Ag4 Cu4 O5 P1 (space group C2, No. 5), far pair by OFR2 -> DOS within ~0.4 eV of EF 0.295 states/eV per atom
Ca3Ag2Ge4 (calcium silver germanide) (space group C2/m, No. 12) by hybrid DFT (HSE06) (remark: doubtful: it includes the strain energy of another functional's geometry) -> ΔHf -0.43 eV/atom
Cu2Al (space group I41/amd), (001) surface, 16.7 Å film by DFT (r2SCAN) -> E_vac − EF 4.59 eV
NbNiSi (space group P4/nmm), Ga substituting for Si, 1 in 8 by DFT (r2SCAN) -> a 3.561 Å, lattice parameter c 6.428 Å, mean distance between the dopant and its 4 nearest neighbours 2.373 Å, relative change in volume per atom 0.784 %
(100) intermetallic PdAu4Ag4 surface (space group I4/mmm, No. 139), 8.6 Å film by AM05 (remark: doubtful) -> DOS within ~0.2 eV of EF 0.355 states/eV per atom
SrO2 (strontium oxide) (space group Immm, No. 71), (100) surface plane, 18.9 Å film by r2SCAN+D3(BJ)-ATM -> computed direct gap Eg,dir 2.375 eV
K2BaCuN6O12 (space group Fmmm), neutral O vacancy (site 3 of 3), 44-atom cell by r2SCAN+rVV10 -> total magnetic moment per cell 0.000 Bohr magnetons, largest single-site spin moment (m_max) 0.551 Bohr magnetons
Al1 Ba1 F1 Si1 (space group P4/nmm, No. 129), V_{Si}× defect, 32-atom cell by rVV10 (remark: doubtful: the moment doesn't fit the electron count, so bands are partly filled on this k-mesh) -> total magnetic moment per cell 0.886 Bohr magnetons, largest single-site spin moment (m_max) 0.023 Bohr magnetons
(001) intermetallic Co5Pt2 surface (space group C2/m, No. 12), 17.1 Å film by HSEsol (remark: doubtful: it includes the strain energy of another functional's geometry) -> surface formation energy 1.84 J m⁻²
Mg6In2N (space group Fm-3m), (111) surface, 5.1 Å film by DFT-PBEsol -> surface formation energy 0.65 J m⁻²
In2Ga3PAs4 (space group Imm2) by r2SCAN+rVV10+SOC (remark: doubtful: it includes the strain energy of another functional's geometry) -> ΔHf -0.39 eV/atom
β-HgS (space group F-43m) by r2SCANh -> computed largest spacing between adjacent energy levels near the Fermi level 0.321 eV, computed energy separation between the highest filled and lowest empty states 0.321 eV [measured: HgS (F-43m): optical gap = 0.54 eV (film, absorption edge from transmission and reflection)]
wurtzite ZnSe (space group P63mc, No. 186) by hybrid DFT (HSE06) -> computed largest spacing between adjacent energy levels near the Fermi level 2.430 eV, computed energy separation between the highest filled and lowest empty states 2.430 eV [measured: band gap = 2.87 eV (at 15 K, by transmission spectroscopy, on a single crystal)]
Sc3Pd12Sb (space group P4/mmm), neutral Sb-on-Pd antisite (site 2 of 5), 32-atom cell, from the pure elements by PET-MAD-S 1.6 (machine-learned potential) -> defect formation energy 2.13 eV
Ag1 Cd1 In2 Na1 S6 Zn1 (space group Pm, No. 6) by DFT (r2SCAN) -> mh* (harmonic average over directions) 0.637 m₀, mixing enthalpy with respect to Pm NaAgCd2In2S6 and Pm NaAgZn2In2S6 1.741 meV/atom
Zr2ZnSi (zirconium zinc silicide) (space group Amm2, No. 38), (010) surface plane, 7.6 Å film by DFT (r2SCAN) -> surface formation energy 2.20 J m⁻²
intermetallic Mg4Ag6InHg (space group P2/m, No. 10) by DFT-PBEsol -> DOS within ~0.4 eV of EF 0.241 states/eV per atom
Sr12Cd8GeP15 (space group Cm) by DFT (r2SCAN) (remark: doubtful: the moment doesn't fit the electron count, so bands are partly filled on this k-mesh) -> largest single-site spin moment (m_max) 0.088 Bohr magnetons
Al5 Ga1 N5 P1 (space group R3, No. 146) by DFT (r2SCAN) -> computed largest spacing between adjacent energy levels near the Fermi level 2.730 eV, computed energy separation between the highest filled and lowest empty states 2.730 eV
MgSc2Zn (space group Fm-3m) by PET-OMAD-S (machine-learned potential) -> bulk modulus B0 60 GPa
intermetallic Ti4WCo3 (space group P4/mmm, No. 123) by MACE-MPA-0 (machine-learned potential) -> bulk modulus B0 173 GPa
MgSiO3 post-perovskite (space group Cmcm, No. 63) by SevenNet-0 (machine-learned potential) -> ΔHf -2.59 eV/atom [measured: MgSiO3 (orthoenstatite, Pbca): formation enthalpy = -1546.3 kJ/mol (298 K, calorimetry)]
TiRh4Zn2Ge (titanium rhodium zinc germanide) (space group P4/mmm, No. 123), Al_{Ge} defect, 1 in 4 by DFT (r2SCAN) -> a 4.219 Å, lattice parameter c 6.098 Å, mean distance between the dopant and its 8 nearest neighbours 2.605 Å, relative change in volume per atom -0.203 %
FrRb2Ag3Sb2 (francium rubidium silver antimonide) (space group R-3m, No. 166), Rb_{Ag}× defect, 32-atom cell, from the pure elements by r2SCAN-L (remark: doubtful: it includes the strain energy of another functional's geometry) -> defect formation energy 0.87 eV